First-principles data

Compound  Space group  System  Theory  Remark  Result  experiment
monoclinic ordered Ga1.5Al0.5O3  Cm, #8  +3% uniaxial strain along [001]  GGA-PBEsol  -  calculated smallest direct gap 2.798 eV  Ga1.5Al0.5O3 (alloy, monoclinic beta, C2/m): band gap = 5.15 eV (film, XPS energy loss onset)
trigonal ordered Sn0.5Ge0.5S2  P-3m1, #164  -  rVV10  -  calculated smallest direct gap 0.927 eV  -
InGaAl2P4  Cm  -  GGA-PBEsol  -  formation energy -0.43 eV/atom  -
trigonal ordered Cd0.5Zn0.5Te  P3m1, #156  at 3 GPa  bond-order (force field)  -  volume 28.8 Å³/atom  -
monoclinic ZnCo3F8  P2/m, #10  +1.5% uniaxial strain along [010]  GGA-PBE  -  net magnetic moment 0.75 μB/atom  -
LaSbO4  Cmc21  -  DFT-LDA  -  volume 13.3 Å³/atom  -
Co2ZrSi2  I4/mmm  -2.25% uniaxial strain along [110], other dimensions held  DFT-LDA  -  density of states within about 0.2 eV of the Fermi level 0.469 states/eV per atom; energy relative to the unstrained cell 8.339 meV/atom; uniaxial stress, positive in tension -9.837 GPa  -
cubic B4P3N  P-43m, #215  -  GGA-PBEsol  -  volume 10.0 Å³/atom  -
tetragonal WP  I41md, #109  -  PET-OMat-S (machine-learned potential)  -  elastic constant C44 97.85 GPa; Poisson's ratio (Hill average) 0.295; longitudinal speed of sound in a polycrystal 5.536 km/s; transverse speed of sound in a polycrystal 2.984 km/s; elastic Debye temperature 405.0 K  WP (Pnma): Debye temperature = 472 K (single crystal, calorimetric, low-temperature specific heat)
tetragonal ZrLiKN2  P-4m2, #115  -  PET-OMat-S (machine-learned potential)  without LO-TO splitting  highest zone-center phonon frequency 575 cm-1  -
orthorhombic Pb3SSe2  Immm, #71  -  DFT-LDA  doubtful: it includes the strain energy of another functional's geometry  formation energy -0.53 eV/atom  -
tetragonal ordered Sn0.25Si0.75  P-4m2, #115  on the lattice of GeSi3  r²SCAN  -  calculated smallest direct gap 0.478 eV  -